sodium trihydrogen selenite (space group P2₁/c), with r2SCAN cell and atomic positions by HISS -> calculated direct gap E_g^dir 6.70 eV; vs experiment: optical gap 4.95 eV (α, single crystal, 293 K, optical absorption edge)
chalcopyrite silver indium sulfide, with r2SCAN cell and atomic positions by r²SCAN0 -> calculated direct gap E_g^dir 2.37 eV; vs experiment: band gap 1.87 eV (300 K)
fayalite (iron orthosilicate) by r²SCAN0 -> calculated direct gap E_g^dir 4.37 eV
tetragonal thallium indium diselenide, r2SCAN+rVV10 optimized structure by LC-ωPBE -> calculated direct gap E_g^dir 5.05 eV; vs experiment: smallest direct gap 1.36 eV (TlSe type, single crystal, forbidden direct transition fit, optical absorption)
Li₂Mo₂O₅(SeO₃)₂ (space group Pmn2₁) by r²SCAN0 -> calculated direct gap E_g^dir 4.82 eV
cubic strontium fluoride (space group Fm3̄m) by r²SCAN0 -> calculated direct gap E_g^dir 10.32 eV
CdSb-type zinc monoantimonide, with r2SCAN cell and atomic positions by HISS -> calculated direct gap E_g^dir 1.19 eV
Tl2TeBr6 (space group P4/mnc) by r²SCAN0 -> calculated direct gap E_g^dir 3.75 eV; vs experiment: optical gap 2.06 eV (optical)